Simulation summary

* LiO8 [Cm], at 6 GPa: BEEF-vdW atomic volume 9.8 A^3/atom
* AuNiTi2 [P4mm], +2.4% biaxial strain in the (100) plane: LDA atomic volume 14.6 A^3/atom
* BaSnSr [F-43m]: vdW-DF2 atomic volume 49.0 A^3/atom
* Mg3Hf3Cu3ZnIn2 [Imm2]: BEEF-vdW atomic volume 18.5 A^3/atom
* Ta2WGe6 [C222]: r2SCAN atomic volume 15.7 A^3/atom
* PbS2 [I4/mcm], +3.6% uniaxial strain along [100]: PET-OMAD-S (machine-learned potential) atomic volume 23.2 A^3/atom
* ZrO2 [P42/nmc], +3% uniaxial strain along [100]: PET-MAD-S 1.6+D3(BJ) (machine-learned potential) atomic volume 11.3 A^3/atom [measured: unstrained ZrO2 (P42/nmc): volume 11.13 Å³/atom (diffraction)]
* double antiperovskite I2Li6OS: HSE06 atomic volume 16.9 A^3/atom